GdNbO4 (C2/c) | DD-r2SCANH | calculated largest E_g near the Fermi energy 5.652 eV | calculated ε(lowest unoccupied) − ε(highest occupied) 5.652 eV | maximum site-projected spin moment 6.955 μ_B [experiment: optical gap = 4.93 eV (from a fit that allows for excitons, at an unstated temperature, by diffuse reflectance, on a powder)]
Y5ScIn2N2 (I4/mmm) | r2SCAN+rVV10 | electronic DOS in a window of about ±0.4 eV centered on the Fermi energy 0.414 states/eV per atom